Simulation summary

crystal; space group; case; method; remark; volume [Å³/atom]; measured
tetragonal SrCu2SiS4; I-42m, tetragonal; -; PBEsol; -; 19.2; -
tetragonal NaBa4CuC2O10; I-42m, tetragonal; at 3 GPa; r2SCAN+D3(BJ)+SOC; -; 13.9; -
rhombohedral Be2Cd2ZnTe5; R3m, rhombohedral; -; r2SCAN; -; 28.7; -
trigonal InGaN2; P3m1, trigonal; at 3 GPa; WC; -; 13.2; -
cubic Mg3AsCl3; Pm-3m, cubic; -; PET-OMAD-S (machine-learned potential); -; 20.7; -
monoclinic Ti3Zn2Al; P2/m, monoclinic; -; HSE06; -; 15.6; -
HfInN2; P4/mmm; -; LDA; -; 11.9; -
tetragonal Pb4ZnS5; I4, tetragonal; -; MACE-MPA-0 (machine-learned potential); -; 25.6; -
MgCdZnS3; R3m; -; PBEsol; -; 22.1; -
orthorhombic Ga5N2As3; Imm2, orthorhombic; -; SOGGA; -; 17.2; -
cubic CoMn; Pm-3m, cubic; -; MEAM (force field); -; 11.4; -
triclinic CuAgCdSnSSe3; P1, triclinic; -; PBEsol; -; 24.6; -
monoclinic Nb4CN; C2/m, monoclinic; -; PBEsol; -; 13.6; -
monoclinic Sc4PAsSb2; P2/m, monoclinic; -; BEEF-vdW; -; 22.6; -
tetragonal SrNi2As2; I4/mmm, tetragonal; -; optB86b-vdW; -; 17.7; -
rhombohedral HfZrRh2Sb2; R3m, rhombohedral; -; r2SCAN; -; 20.6; -
AlBP2; P3m1; at 5 GPa; PBEsol; -; 15.1; -
trigonal Sn6STe5; P-3m1, trigonal; -; optB88-vdW; -; 31.5; -
Mn2OsSi; F-43m; -; PBEsol; not the ground state; 11.8; -
tetragonal MnCo2CuN; P4/mmm, tetragonal; -; LDA; doubtful; 9.7; -
tetragonal YSF; P4/nmm, tetragonal; -; r2SCAN; -; 19.3; YSF (P63/mmc): volume 19.88 Å³/atom (diffraction)
SnSi2; I-4m2; -; r2SCAN; -; 24.6; -
orthorhombic AgSbSe; Pmn2_1, orthorhombic; -; LDA; -; 23.9; -
orthorhombic Ca2TeF2; Fmmm, orthorhombic; -; r2SCAN; -; 19.5; -